Within PET-MAD-S 1.6+D3(BJ) (machine-learned potential), Cs2TaNbS6 [Fm-3m, No. 225] (remark: without LO-TO splitting) is found to have a highest Γ-point phonon frequency of 446 1/cm.

hexagonal Mg2Ni (-0.75% equibiaxial strain in (10-10)) was studied in PBEsol, where its average volume per atom equals 16.5 Å3/atom. Measurements on unstrained Mg2Ni (P6222) find a volume of 17.25 Å³/atom (diffraction).

Within PBEsol, SnSi5Ge6 [Cm, No. 8] (uniaxial [010] strain of -0.5%) is found to have an energy relative to the unstrained structure of 0.244 meV per atom and a uniaxial stress σ (positive in tension) of -0.661 GPa.

Within SCAN, Heusler MnNi2Ge [Fm-3m] (at 10 GPa) is found to have a magnetization M of 1.05 μ_B/atom.

Within PBEsol+D3, Li4Br3Cl [Pm-3m] is found to have an average volume per atom of 18.6 Å3/atom.

Within PET-OMat-S+D3(BJ) (machine-learned potential), HgZnTe2 [P-4m2, No. 115] (uniaxial [110] strain of -1.5%) (remark: without LO-TO splitting) is found to have a highest Γ-point phonon frequency of 175 1/cm.

Zn2STe [P3m1, No. 156] (-1.5% equibiaxial strain in (11-20)) was studied in PET-OMat-S (machine-learned potential) (remark: without LO-TO splitting), where its highest Γ-point phonon frequency equals 286 1/cm.

lutetium stannate [C2/m, No. 12] was studied in PBEsol, where its effective mass of electrons equals 0.38 m0.

AuIn4 [Ccce, No. 68] was studied in PET-OMAD-S (machine-learned potential), where its average volume per atom equals 24.1 Å3/atom.

HfAs [Fm-3m, No. 225] was studied in PBE, where its average volume per atom equals 19.9 Å3/atom.

Li3Ge [Fm-3m, No. 225] was studied in RPBE, where its calculated bandgap equals 0.00 eV.

Hg2AuBi [F-43m, No. 216] was studied in r²SCAN (remark: doubtful: the k-mesh, or the interpolation on it, may be too coarse), where its density of states N(E) averaged over approximately EF ± 0.2 eV equals 0.520 states/eV per atom and its ⟨vF⟩ equals 8.149 10⁵ m/s.

Within PBEsol, Ga5P2As3 [Imm2] is found to have an effective mass of electrons of 0.06 m0.

Within PET-OMat-S (machine-learned potential), ZnHg3SeTe3 [P4/mmm, No. 123] is found to have an E_form of -0.02 eV per atom.

Na3Cl2Br [P-6m2, No. 187] (+1.5% equibiaxial strain in (0001)) was studied in PBEsol (remark: without LO-TO splitting), where its highest Γ-point phonon frequency equals 235 1/cm.

Within PBEsol, PdAu4 [C2/m, No. 12] (-1.5% equibiaxial strain in (010)) is found to have a unit-cell parameter a of 9.290 angstrom, a b of 2.974 angstrom, a lattice parameter c of 6.850 angstrom, a density of 18.18 g/cm^3, a nearest-neighbor distance averaged over all atoms of 2.797 angstrom and a distance from palladium to the closest atom in its first coordination shell of 2.809 angstrom.